formula  symmetry  system  functional  remark  result  measured
Co₂Pt  Fd3̄m, no. 227  -  DFT (PBEsol)  -  crystallographic density Dx 14.40 g/cm³; ⟨dNN⟩ 2.471 angstrom; lattice parameter along the a axis 6.610 angstrom; mean distance between the platinum site and the 16 closest atoms 2.771 angstrom  -
HfZrSiO6  I4mm  -  DFT (r2SCAN)  -  ΔEf -2.95 eV/atom  -
Sc₂Mg₂O₅  P6₃/mmc, no. 194  -  rigid-ion Morse (force field)  -  elastic stiffness constant C44 45.76 GPa; ν (Hill average) 0.365; vL (polycrystal) 8.171 km s⁻¹; transverse acoustic velocity vT in polycrystalline form 3.762 km s⁻¹; elastic Debye temperature θD 542.8 K  -
Hf₆NO  R3̄, no. 148  -  SevenNet-0 (machine-learned potential)  -  B0 126 GPa  -
Al₃NiCo₄  P4mm, no. 99  [001], [100] shear strain component = +2.25%  EAM (force field)  doubtful: it relaxed to a cell whose proportions differ from the given one's by over 8%  E_strained − E_unstrained 2.600 meV/atom; shearing stress 3.121 GPa  -
BiBa₄O₆  R3̄c, no. 167  +2.4% (101̄0) biaxial strain, out-of-plane dimension fixed  MACE-MPA-0 (machine-learned potential)  -  E_strained − E_unstrained 11.04 meV/atom; mean in-plane stress σ∥ (positive = tensile) 3.499 GPa  -
Sn₄Au₃Co  P3̄m1, no. 164  -  HSE12s+SOC  -  theoretical band gap 0.00 eV  -
Bi₂SnCd  Fm3̄m, no. 225  at a pressure of 1.5 GPa  DFT (r2SCAN)  -  near-Fermi-level density of states (DOS, window half-width ≈ 0.2 eV) 0.534 states/eV per atom; ⟨vF⟩ 9.226 10⁵ m/s  -
WSe2  P-6m2  at 2 GPa  AK13  doubtful  directionally averaged hole effective mass (harmonic mean) 1.158 m₀  WSe2 (1H monolayer, P63/mmc): hole mass 0.4 m_e (monolayer, doped, scanning SET compressibility)
YbAsO4  I41/amd  +3% uniaxial strain along [001]  hybrid DFT (HSE06)  -  conduction-band effective mass 0.42 m₀  -
β-MoGe₂  -  -0.8% [110] uniaxial strain  DFT (r2SCAN)  -  strain averaged over the two transverse directions 0.117 %  -
Pd₆FeHf  P4/mmm, no. 123  biaxially strained by -1.6% in the (001) plane  DFT (PBEsol)  -  net magnetization 0.54 μB/atom  -
MnVSe3  P21/m  +2.25% biaxial strain in the (001) plane  PBEsol+DMFT  -  largest lasting magnetic moment of any d shell in the paramagnetic regime 3.824 μ_B; maximum instantaneous local moment of a d shell 3.956 μ_B  -
Ge₄Si₇C  P3m1, no. 156  biaxially strained by -0.75% in the (0001) plane  DFT (r2SCAN)  -  lattice strain Δd/d0 of the (0001) planes 0.284 %  -
Fe₂TiLaGe₂  P3̄m1, no. 164  -  WC  -  near-Fermi-level density of states (DOS, window half-width ≈ 0.2 eV) 0.698 states/eV per atom  -
double perovskite Ba2MnWO6  Fm-3m  -  DFT (r2SCAN)  not the ground state  ν (Hill average) 0.287; vL (polycrystal) 5.583 km s⁻¹; transverse acoustic velocity vT in polycrystalline form 3.050 km s⁻¹; elastic Debye temperature θD 421.6 K  -
PbGaV₄  P4/mmm, no. 123  in the V₄GaGe lattice  DFT (r2SCAN)  -  near-Fermi-level density of states (DOS, window half-width ≈ 0.2 eV) 0.615 states/eV per atom  -
MoNiF₆  R3̄, no. 148  -  vdW-DF2  -  cell volume per atom 13.3 Å³/atom  -
NbAg₃SeTe₃  Ima2, no. 46  -  DFT (PBEsol)  -  ΔEf -0.25 eV/atom  -
C₅H₄N₂O₃Se₂  P1̄, no. 2  -  rVV10  -  theoretical minimum direct band gap 2.197 eV  -
SnAl₅Pd₃Ru₃  Cmm2, no. 35  -  LAK  doubtful: it includes the strain energy of another functional's geometry  ΔEf -0.70 eV/atom  -
MgGe₂Sn₂O₅  Cm, no. 8  -  DFT (PBEsol)  doubtful: the cell's symmetry or starting geometry may have kept it from a lower structure  ΔEf -1.48 eV/atom  -
Pt₄MnNb₅  P4/mmm, no. 123  -  DFT (PBEsol)  doubtful  near-Fermi-level density of states (DOS, window half-width ≈ 0.2 eV) 0.905 states/eV per atom  -
Ga2Al2Se3S  P3m1  at 4 GPa  r2SCAN+D3(BJ)  -  lattice parameter along the a axis 3.630 angstrom; lattice constant c 30.48 angstrom; crystallographic density Dx 4.414 g/cm³; ⟨dNN⟩ 2.384 angstrom; smallest first-neighbour distance of selenium 2.397 angstrom; distance from selenium to the furthest atom in its first coordination sphere 2.413 angstrom  -
InSbSe₃  Cc, no. 9  -  DFT (LDA)  doubtful: it includes the strain energy of another functional's geometry  ΔEf -0.29 eV/atom  -
ordered Sc₀.₂Al₀.₄Ga₀.₄N  I4̄m2, no. 119  Imm2 chemical order, 0% hetero-pairs  MACE-MPA-0 (machine-learned potential)  -  cell volume per atom 11.8 Å³/atom  -
Mo2S2SeTe  P3m1  -3% biaxial strain in the (0001) plane  LDA (VWN)  -  conduction-band effective mass 0.49 m₀  -
C₆H₉N₃S₂  P2₁, no. 4  biaxially strained by -2.4% in the (001) plane  HSE12  -  theoretical band gap 3.13 eV  -
Al₄CdSbAs₃Se  Pm, no. 6  +2.25% (100) biaxial strain, out-of-plane dimension fixed  hybrid DFT (HSE06)  -  conduction-band effective mass 0.11 m₀  -
NiIrPt  P3m1, no. 156  -  AM05  -  net magnetization 0.27 μB/atom  -
SnRaLiNaSe₄  I4̄, no. 82  biaxially strained by -2.4% in the (001) plane  PET-MAD-S 1.6 (machine-learned potential)  -  E_strained − E_unstrained 6.181 meV/atom; mean in-plane stress σ∥ (positive = tensile) -1.346 GPa  -
Zr5Si4  R-3m  -  DFT (PBEsol)  -  near-Fermi-level density of states (DOS, window half-width ≈ 0.2 eV) 0.345 states/eV per atom  -